Simulation summary

## TaZrV2Si4 [Pmm2, no. 25]
PET-OMat-S (machine-learned potential) results
volume: 15.2 Å³/atom

## Ge2Bi2Te5 [Cm, no. 8]
PBEsol results
unit cell dimension a: 13.55 angstrom
b: 6.098 angstrom
c: 9.565 angstrom
crystallographic density Dx: 7.074 g cm⁻³
avg. NN distance rNN: 2.870 angstrom
conventional unit-cell parameter β: 134.5 °
expt.: Ge2Bi2Te5 (trigonal, P-3m1): density 7.28 g/cm³ (87 K, calculated from lattice parameters)

## GaB5P6 [Cm, no. 8], -0.75% biaxial strain in the (001) plane
PBE results
volume: 12.9 Å³/atom

## CuGaSiO4 [I212121, no. 24], at 3 GPa
PET-MAD-S 1.6 (machine-learned potential) results
volume: 11.0 Å³/atom

## 2H-aluminium nitride, +1% uniaxial strain along [0001]
PBEsol results
hole eff. mass (directional harmonic avg.): 0.640 m₀
strain energy per atom: 1.007 meV atom⁻¹
uniaxial stress (+ tensile, − compressive): 3.079 GPa

## ScB2N3 [C2/m]
r2SCAN+rVV10 results
volume: 10.8 Å³/atom

## LuRhCo [Imma, no. 74], -1.5% biaxial strain in the (001) plane
PET-OMat-S (machine-learned potential) results
volume: 15.8 Å³/atom

## hafnium zirconate [R-3m, no. 166], at 6 GPa
HSE03 results
calculated band gap Eg: 4.90 eV

## Ni3Pd [Fm-3m]
PBE results
crystallographic density Dx: 9.584 g cm⁻³
avg. NN distance rNN: 2.514 angstrom
unit cell dimension a: 5.807 angstrom
mean Pd-site bond distance (CN = 8): 2.514 angstrom

## Ga6P4SbAs [Cm], on the lattice of In6P4SbAs
PET-OMAD-S+D3(BJ) (machine-learned potential) results
wavenumber of the lowest-lying optical phonon at the Brillouin zone centre (negative if imaginary): 71.98 cm⁻¹

## TaNb2VO10 [Pm, no. 6], -2% uniaxial strain along [010]
PET-MAD-S 1.6 (machine-learned potential) results
strain energy per atom: 3.649 meV atom⁻¹
uniaxial stress (+ tensile, − compressive): -4.280 GPa

## SnRuAs2 [R3m, no. 160]
PBEsol results
D(E) averaged from about 0.2 eV below to about 0.2 eV above EF: 0.601 states/eV per atom
average electron speed at the Fermi level: 4.740 10⁵ m/s

## GaAl3O6 [R3, no. 146], +2.4% biaxial strain in the (0001) plane
HSE06@PBE results
calculated Eg^dir: 5.675 eV
expt.: GaAl3O6 (alloy, R-3c): band gap 7.88 eV (film, XPS energy-loss onset)

## cubic Rb3Bi, +0.75% uniaxial strain along [111]
LDA results
strain energy per atom: 0.264 meV atom⁻¹
uniaxial stress (+ tensile, − compressive): 0.254 GPa

## SnGe3O8 [Immm]
PET-OMAD-S (machine-learned potential) results
volume: 10.1 Å³/atom

## CdAu2Sn [F-43m, no. 216]
PET-OMat-S (machine-learned potential) results
heat of formation: 0.00 eV per atom

## La3Sc3Tl2C2 [P-4m2]
PET-OMat-S (machine-learned potential) results
remark: without LO-TO splitting
ω_max(Γ): 495 cm⁻¹

## RbBr2Cl [P4/mmm], on the lattice of CsBr2Cl
HSE06@PBE results
remark: doubtful: the step to a band edge, which was taken from another method's bands, may not hold here
calculated band gap Eg: 2.87 eV

## AlPO4 [Pnma]
PBEsol results
hole eff. mass (directional harmonic avg.): 1.811 m₀

## WMo3N4 [P3m1, no. 156], P3m1 order with 12% unlike pairs
PBE results
D(E) averaged from about 0.4 eV below to about 0.4 eV above EF: 0.382 states/eV per atom

## AlInP2 [P4/mmm, no. 123]
rVV10 results
heat of formation: -0.06 eV per atom

## SiGe [Cm], +3% shear strain between [010] and [001]
HSE06@PBE results
calculated Eg^dir: 1.442 eV

## HfZrN [Cmmm]
PBEsol results
density of states at the Fermi energy: 0.471 states/eV per atom

## LiPdSn2 [Fm-3m, no. 225]
PBEsol results
D(E) averaged from about 0.2 eV below to about 0.2 eV above EF: 0.456 states/eV per atom
average electron speed at the Fermi level: 7.766 10⁵ m/s
G_VRH: 14.10 GPa
isotropic Young's modulus in the Voigt–Reuss–Hill (VRH) scheme: 39.99 GPa
C11: 96.45 GPa
C12: 74.27 GPa

## Ga7P5As2 [R3m, no. 160], +1.5% biaxial strain in the (10-10) plane
PBE results
calculated Eg^dir: 0.710 eV

## WSiC2 [Pmn21], +1.5% biaxial strain in the (010) plane
LDA results
calculated band gap Eg: 0.00 eV

## CdZnSi2O6 [R3, no. 146]
PBEsol results
volume: 9.8 Å³/atom

## AuPd3Sn4 [C2/m, no. 12]
MACE-MPA-0 (machine-learned potential) results
wavenumber of the lowest-lying optical phonon at the Brillouin zone centre (negative if imaginary): 52.07 cm⁻¹

## SnNbGe2 [P-4m2, no. 115]
MACE-MPA-0 (machine-learned potential) results
G_VRH: 4.17 GPa
isotropic Young's modulus in the Voigt–Reuss–Hill (VRH) scheme: 12.20 GPa
C11: 65.64 GPa
C12: 57.41 GPa
C13: 54.82 GPa
C33: 58.53 GPa

## In4Te3S [Cmmm, no. 65]
PBE results
unit cell dimension a: 7.115 angstrom
b: 12.12 angstrom
c: 11.97 angstrom
crystallographic density Dx: 5.627 g cm⁻³
avg. NN distance rNN: 2.946 angstrom
shortest In–neighbor distance in the first coordination shell: 2.530 angstrom

## chromium silicon tritelluride [R-3, no. 148]
LDA results
total magnetic moment per atom: 0.60 μB per atom
expt.: saturation moment per atom 0.56 μB (single crystal, 2 K, vibrating sample magnetometry)

## spinel MnIn2O4
PET-OMat-S (machine-learned potential) results
volume: 13.8 Å³/atom